We ran hybrid DFT (HSE06) on Rb3InI4 in Cmmm and found that its calculated band gap is 3.7 eV. When ordered Hf₀.₇₅Zr₀.₂₅O₂ in P1, triclinic is calculated with hybrid DFT (HSE06) (remark: doubtful: it includes the strain energy of another functional's geometry), the energy of mixing from HfO2 and ZrO2 in the P21/c structure is 0.648 meV/atom. When PbZrHf₂Se₈ in P3m1, trigonal is calculated with vdW-DF2, the energy of formation is -1.0 eV per atom. When In₄IrCuSr₂ in Amm2, orthorhombic is calculated with DFT (PBEsol), the lowest optical phonon at the zone centre (negative if imaginary) is 69.82 cm⁻¹. When ordered Sc₁.₅Al₁.₅NO₃ in C2/m, monoclinic is calculated with DFT (r2SCAN), the volume is 11 Å³ per atom. We ran DFT (PBEsol) on In₂GaSb₃ in P3m1, trigonal and found that its elastic constant C33 is 86.44 GPa, its elastic constant C44 is 20.42 GPa, its Poisson's ratio (Hill average) is 0.284, its Vickers hardness (empirical estimate) is 3.428 GPa, its longitudinal speed of sound in a polycrystal is 3.655 km/s and its transverse speed of sound in a polycrystal is 2.007 km/s. We ran DFT (LDA) on AlCu₅Ag₂ in I4/mmm, tetragonal (remark: doubtful: it includes the strain energy of another functional's geometry) and found that its energy of formation is 0.0 eV per atom. When Li₂GeSe₃ in Imm2, orthorhombic (ε_biax = -1% in the (001) plane) is calculated with TM, the volume is 23 Å³ per atom. We ran DFT (r2SCAN) on HfSi5C6 in R3 and found that its density is 4.862 g/cm³, its mean distance to the nearest neighbour is 1.901 Å, its lattice constant a is 5.530 Å, its lattice constant c is 15.13 Å and its mean distance from the Hf site to its 4 nearest neighbours is 2.147 Å. When MgLuScIn in F-43m is calculated with PET-OMAD-S (machine-learned potential), the shear modulus (Hill average) is 22.37 GPa, the Young's modulus (Hill average) is 59.46 GPa, the elastic constant C11 is 63.91 GPa, the elastic constant C12 is 55.17 GPa, the elastic constant C44 is 55.36 GPa and the Poisson's ratio (Hill average) is 0.329. We ran hybrid DFT (HSE06) on GeHfN₂O in Cm, monoclinic and found that its calculated band gap is 3.6 eV. We ran PET-OMAD-S (machine-learned potential) on MoTa₂Si₂ in P4/mbm, tetragonal and found that its lowest optical phonon at the zone centre (negative if imaginary) is 88.14 cm⁻¹. When ordered CsSi₀.₅Ge₀.₅H₃ in Pm, monoclinic is calculated with DFT (PBEsol), the calculated band gap is 2.0 eV. We ran DFT (r2SCAN) on 2H delafossite AlAgO₂ (ε_biax = +0.75% in the (11-20) plane) (remark: without LO-TO splitting) and found that its top optical phonon is 796 cm⁻¹. In experiments on unstrained AlAgO2 (3-layer polytype, R-3m), the highest zone-centre phonon is 711 cm⁻¹ (powder, Raman). We ran r²SCAN+D4 on α-rhombohedral B (ε_biax = +2.4% in the (0001) plane) and found that its volume is 7 Å³ per atom. In the lab, unstrained B (R-3m) shows a volume of 7.32 Å³/atom (diffraction). We ran DFT (PBEsol) on WSi in P4/nmm, tetragonal and found that its elastic Debye temperature is 505.0 K.